First-principles data

trigonal Sc$_{2}$AlN$_{3}$ (P-3m1, trigonal) by PET-MAD-S 1.6 (machine-learned potential) -> shear modulus (VRH average) 163.9 GPa, Hill Young's modulus E$_{H}$ 391.8 GPa, single-crystal elastic constant C11 445.3 GPa, single-crystal elastic constant C12 112.5 GPa, single-crystal elastic constant C13 82.48 GPa, single-crystal elastic constant C33 484.3 GPa
InGa3AlN5 (R3m), +0.8% biaxial strain in the (0001) plane by HSE -> calculated bandgap energy 1.97 eV
B2 MnRh, (110) biaxial strain, ε = +1.6% by HSEsol -> lowest optical-branch frequency at the BZ center (negative for an imaginary mode) 216.9 1/cm
tetragonal Ag$_{2}$Au (I4/mmm, tetragonal), same cell size and shape as Pd$_{2}$Au by HSE (remark: without LO-TO splitting) -> highest phonon wavenumber at q = 0 (without LO–TO splitting) 189 1/cm
monoclinic SrCaSn$_{2}$TeS$_{3}$ (Pm, monoclinic) by GGA-PBEsol -> ΔH$_{f}$ -1.16 eV atom⁻¹
tetragonal ScNbIn (I4mm, tetragonal) by PET-OMat-S (machine-learned potential) -> V/N 21.0 Å³/atom
rhombohedral MgSn$_{4}$Se$_{5}$ (R-3m, rhombohedral) by SCAN+rVV10 -> V/N 25.8 Å³/atom
trigonal Ca$_{2}$DyS$_{3}$ (P-3m1, trigonal) by PET-OMat-S (machine-learned potential) -> incompressibility 68 GPa
BN (F-43m), -1.5% uniaxial strain along [111] by DFT-LDA -> V/N 5.7 Å³/atom; vs measured: unstrained BN (F-43m): volume 5.91 Å³/atom (diffraction)
orthorhombic Ga$_{4}$NP$_{2}$As (Pmm2, orthorhombic) by r²SCAN -> ΔH$_{f}$ -0.35 eV atom⁻¹
triclinic Mo$_{4}$Cu (P-1, triclinic) by r²SCAN -> electronic DOS in a window of about ±0.4 eV centered on the Fermi energy 0.829 states/eV per atom, Γ-point frequency of the computational cell's topmost phonon branch 239.8 1/cm
tetragonal Ba$_{2}$SeH$_{2}$ (I4/mmm, tetragonal), (100) biaxial strain, ε = -1% by r²SCAN -> lowest optical-branch frequency at the BZ center (negative for an imaginary mode) 73.76 1/cm
hexagonal BaRh$_{3}$B$_{2}$ (P6/mmm, hexagonal) by HSE -> single-crystal elastic constant C33 425.2 GPa, single-crystal elastic constant C44 86.80 GPa, Poisson's ratio (Hill) 0.267, longitudinal acoustic velocity (polycrystalline average) 5.986 km s⁻¹, polycrystalline shear wave velocity 3.375 km s⁻¹, θ$_{D}$ from elastic constants 465.4 K
tetragonal SnGe$_{2}$SiS$_{8}$ (P-4, tetragonal) by HSE -> conduction-band effective mass 0.75 m₀
BaPbZr2O6 (Imm2) by r²SCAN (remark: without LO-TO splitting) -> highest phonon wavenumber at q = 0 (without LO–TO splitting) 795 1/cm
trigonal InGa$_{2}$P$_{3}$ (P3m1, trigonal), (0001) biaxial strain, ε = -0.8% by r²SCAN -> out-of-plane strain normal to (0001) 0.341 %
trigonal AgCs$_{2}$GaF$_{6}$ (P-3m1, trigonal) by HSE -> calculated minimum vertical band gap 5.152 eV
tetragonal Rh$_{2}$NiAl (P4/mmm, tetragonal) by MACE-MPA-0 (machine-learned potential) -> lowest optical-branch frequency at the BZ center (negative for an imaginary mode) 75.39 1/cm
Mg2CdPt3Zn2 (Immm) by rev-vdW-DF2 (remark: doubtful: it includes the strain energy of another functional's geometry) -> ΔH$_{f}$ -0.57 eV atom⁻¹
tetragonal CuTlSe$_{2}$ (P-4m2, tetragonal) by GGA-PBEsol -> calculated bandgap energy 0.00 eV
monoclinic La$_{2}$Ga$_{2}$TeSe$_{3}$ (Pm, monoclinic) by HSE -> calculated bandgap energy 0.84 eV
trigonal Cd$_{2}$Zn$_{4}$S$_{3}$Te$_{3}$ (P3m1, trigonal) by PET-OMAD-S (machine-learned potential) (remark: without LO-TO splitting) -> highest phonon wavenumber at q = 0 (without LO–TO splitting) 319 1/cm
CdSiP2 (I-42d), +1% uniaxial strain along [100] by r²SCAN -> calculated minimum vertical band gap 1.566 eV; vs measured: unstrained CdSiP2 (chalcopyrite, I-42d): smallest direct gap 2.71 eV (90 K, thermoreflectance)
tetragonal IrCu$_{2}$Al (I4/mmm, tetragonal), same cell size and shape as NiCu$_{2}$Al by r²SCAN -> in-plane ρ$_{0}$ × λ (⊥ c) 9.865 10⁻¹⁶ Ω m², c-axis resistivity–mean free path product 6.380 10⁻¹⁶ Ω m²
rhombohedral PbSnO$_{3}$ (R-3, rhombohedral), at 9 GPa by r²SCAN -> V/N 14.6 Å³/atom; vs measured: PbSnO3 (Fd-3m) at ambient pressure: volume 15.39 Å³/atom (diffraction)
TaTi2SiC4 (P3m1), -1.6% uniaxial strain along [0001] by r²SCAN -> lowest optical-branch frequency at the BZ center (negative for an imaginary mode) 84.37 1/cm
tetragonal SrZnAsF (P4/nmm, tetragonal) by GGA-PBEsol -> crystallographic density D$_{x}$ 5.473 g/cm3, mean nearest-neighbor separation 2.512 Å, unit-cell edge length a 4.074 Å, average distance from the Sr site to its 4 nearest neighbors 2.469 Å
rhombohedral TiSiC$_{2}$ (R3m, rhombohedral) by SOGGA -> single-crystal elastic constant C13 105.0 GPa, single-crystal elastic constant C33 374.7 GPa, single-crystal elastic constant C44 19.28 GPa, Poisson's ratio (Hill) 0.360
orthorhombic SrPdPt$_{2}$O$_{6}$ (Cmmm, orthorhombic), (100) biaxial strain, ε = +4.5% by HSE (remark: doubtful) -> calculated bandgap energy 1.04 eV
YSc2InN4 (Cmmm), +0.5% biaxial strain in the (001) plane by PET-OMAD-S (machine-learned potential) -> energy difference ΔE with respect to the unstrained lattice 0.739 meV/atom, mean biaxial stress (tension positive) 1.896 GPa
rhombohedral Ta$_{2}$CoAl$_{3}$ (R-3m, rhombohedral), at 7.5 GPa by HSE -> V/N 14.0 Å³/atom
hexagonal ZnSi$_{3}$ (P-6m2, hexagonal) by DFT-LDA -> electronic DOS in a window of about ±0.2 eV centered on the Fermi energy 0.380 states/eV per atom, mean Fermi speed 11.57 10⁵ m/s